Simulation summary

Task: estimate the r2SCAN result for Th2CH [P3m1].
Answer: atomic volume 19.4 Å3/atom

Task: estimate the rev-vdW-DF2 result for pyrochlore Cd2Re2O7.
Answer: atomic volume 12.4 Å3/atom
In experiments on Cd2Re2O7 (Fd-3m), the volume is 12.13 Å³/atom (diffraction).

Q: What does r2SCAN give for BaTaNiS3 [P21/m]?
A: The atomic volume is 19.6 Å3/atom.

Q: What does r2SCAN give for Ca2SnN [P21/m]?
A: The atomic volume is 22.9 Å3/atom.

Task: estimate the r2SCAN+rVV10 result for Cs12PaO7 [R-3].
Answer: atomic volume 44.8 Å3/atom

Task: estimate the r2SCAN result for URuSi [Pnma].
Answer: atomic volume 17.7 Å3/atom

Task: estimate the r2SCAN result for Ba6Sn2N [P21/c].
Answer: atomic volume 39.5 Å3/atom

Task: estimate the r2SCAN+rVV10 result for Sr6PtP2N [P21/c].
Answer: atomic volume 28.6 Å3/atom